DFT results

η′-Cu6Sn5
functional: DFT-HSE06
compression modulus: 84 GPa
observed: bulk modulus = 84.4 GPa (ultrasonic pulse-echo)

wurtzite AlN (P6_3mc)
functional: r2SCANh
compression modulus: 215 GPa
observed: bulk modulus = 208 GPa (wurtzite, powder, high-pressure XRD)